Simulation summary

Crystal	Space group	System	experimental value	Theory	Remark	Highest phonon wavenumber at q = 0 (without LO–TO splitting) [1/cm]
orthorhombic ordered Si₀.₅Ge₀.₅	Pmma, orthorhombic	-	Si0.5Ge0.5 (diamond-type random alloy, Fd-3m): highest zone-centre phonon 490 cm⁻¹ (film, 300 K, Raman scattering)	Tersoff (force field)	without LO-TO splitting	511
B3 MgS	-	under uniaxial strain of +0.75% in the [111] direction	unstrained MgS (Fm-3m): highest zone-centre phonon 240 cm⁻¹ (infrared spectroscopy)	PBE+D3(BJ)	without LO-TO splitting	342
trigonal Sr₂CaO₃	P-3m1, trigonal	-	-	GGA-PBEsol	without LO-TO splitting	466
trigonal AgCuAl	P3m1, trigonal	under 9 GPa	-	MACE-MPA-0 (machine-learned potential)	without LO-TO splitting	314
rocksalt TiC	-	under 3 GPa	-	GGA-PBE	without LO-TO splitting	525
CsCl-type ScAl	-	(001) biaxial strain, ε∥ = -1.5%, ε⊥ = 0	-	MACE-MPA-0 (machine-learned potential)	without LO-TO splitting	293
tetragonal Cd₂AsH	P4/mmm, tetragonal	-	-	GGA-PBE	without LO-TO splitting	475
SnZrTe3	R3m	-	-	SevenNet-l3i5 (machine-learned potential)	without LO-TO splitting	179
hexagonal ordered In₀.₅Ga₀.₅S₀.₅Se₀.₅	P-6m2, hexagonal	under uniaxial strain of -1% in the [0001] direction	-	SevenNet-0+D3(BJ) (machine-learned potential)	without LO-TO splitting	278
tetragonal ordered Cs₀.₅Rb₀.₅GeI₃	P4/mmm, tetragonal	-	-	PET-OMat-S+D3(BJ) (machine-learned potential)	without LO-TO splitting	126
monoclinic Cd₃Ag₅	Pm, monoclinic	-	-	SevenNet-0 (machine-learned potential)	without LO-TO splitting	144
tetragonal ordered Ca₀.₅Sr₀.₅SnO₃	P4/mmm, tetragonal	-	-	rigid-ion Morse (force field)	without LO-TO splitting	783
tetragonal Ni₂FeMo	P4/mmm, tetragonal	-	-	GGA-PBE	without LO-TO splitting	265
hexagonal KI	P6₃/mmc, hexagonal	under 2 GPa	KI (Fm-3m): highest zone-centre phonon 101 cm⁻¹ (film, far-infrared transmission)	GGA-PBE	without LO-TO splitting	156
trigonal BaSrHgSb₂	P3m1, trigonal	-	-	PET-OMAD-S (machine-learned potential)	without LO-TO splitting	132
Cd2ZnTe3	I-4m2	-	-	bond-order (force field)	without LO-TO splitting	234
β-Si₃N₄	-	-	highest zone-centre phonon 1045 cm⁻¹ (beta, ceramic, 300 K, micro-Raman)	GGA-PBEsol	without LO-TO splitting	1041
InSbSeTe₂	-	two-dimensional structure, at the lattice parameters of BiSbSeTe₂	-	PET-OMAD-S (machine-learned potential)	without LO-TO splitting	177
tetragonal Ge₂CoZnS₄	P4/mmm, tetragonal	-	-	PET-OMat-S (machine-learned potential)	without LO-TO splitting	456
trigonal Ge₂Ga₂Te₅	P-3m1, trigonal	-	-	rVV10	without LO-TO splitting	164
monoclinic ordered In₀.₅Sc₀.₂₅Al₀.₂₅N	Pm, monoclinic	at the lattice parameters of In₂GaAlN₄	-	PET-OMat-S (machine-learned potential)	without LO-TO splitting	666
tetragonal TiSi₂C₃	I-4m2, tetragonal	-	-	PET-OMat-S (machine-learned potential)	without LO-TO splitting	792
Ga4N3P	P-43m	on the lattice of Al4N3P	-	GGA-PBEsol	without LO-TO splitting	597
orthorhombic MgSiN2	Pna21	+1% biaxial strain in the (010) plane	unstrained MgSiN2 (wurtzite-derived orthorhombic, Pna21): highest zone-centre phonon 1026 cm⁻¹ (powder, Raman)	GGA-PBEsol	without LO-TO splitting	934
α-PbO	-	-	-	PET-MAD-S 1.6+D3(BJ) (machine-learned potential)	without LO-TO splitting	418
calcite-type AlBO3	R-3c	-	-	MACE-MPA-0 (machine-learned potential)	without LO-TO splitting	1204
P-Cu₂WS₄	-	under biaxial strain of +1.5% in the (001) plane	-	PBE+D3(BJ)	without LO-TO splitting	448
monoclinic ordered Sn₀.₅Si₀.₅O₂	P2₁, monoclinic	-	-	GGA-PBE	without LO-TO splitting	1064
ZrS₂	-	two-dimensional structure, uniaxially strained by +1.5% along a shortest lattice vector, transverse dimensions unchanged	-	WC	without LO-TO splitting	336
rhombohedral ordered Ga₀.₅In₀.₅P₀.₅Sb₀.₅	R3m, rhombohedral	under uniaxial strain of +1.6% in the [0001] direction	-	GGA-PBEsol	without LO-TO splitting	321
rhombohedral Sb	-	+2% axial strain along [11-20] at fixed cross-section	unstrained Sb (R-3m): highest zone-centre phonon 155.8 cm⁻¹ (single crystal, 7 K, femtosecond pump-probe reflectivity)	GGA-PBEsol	without LO-TO splitting	138
VNbCSi	R3m	-	-	PET-MAD-S 1.6 (machine-learned potential)	without LO-TO splitting	652